Computed values

| Compound | Space group | Case | Theory | Remark | Result | experimental value |
|---|---|---|---|---|---|---|
| AsIn | - | - | RPBE | without LO-TO splitting | top optical phonon 193 cm-1 | highest zone-centre phonon 217 cm⁻¹ (at room temperature, by Raman scattering) |
| FLi | - | - | rev-vdW-DF2 | without LO-TO splitting | top optical phonon 297 cm-1 | highest zone-centre phonon 305.2 cm⁻¹ |
| cubic Laves phase HfV2 | - | - | r2SCAN+rVV10 | - | longitudinal speed of sound 4.18 km/s; transverse speed of sound 1.83 km/s; Debye temperature 241 K | Debye temperature 187 K (Laves phase, calorimetric) |
| delafossite CuFeO2 | - | - | revPBE | in its own antiferromagnetic order | net moment 0.00 μB/atom | saturation moment per atom 1.25 μB (delafossite, rhombohedral, powder, in a saturating field, 8 K, pulsed-field magnetization) |
| corundum-type O3Ti2 | R-3c | - | SCAN | - | elastic constant C33 320 GPa; elastic constant C44 111 GPa; elastic constant C66 96.1 GPa | - |
| iron pyrite (FeS2) | - | - | PET-OMat (a learned potential that was trained on PBE), at its own relaxed structure and not DFT's | - | volume 13.0 Å³/atom | volume 13.25 Å³/atom (295 K, diffraction) |
| AgTaO3 | R3c | - | PBE+D3 | - | volume 12.2 Å³/atom | volume 12.10 Å³/atom (diffraction) |
| La2S5Zr | Pnma | using the r²SCAN-relaxed structure | r2SCAN0 | - | computed least direct gap 2.78 eV | - |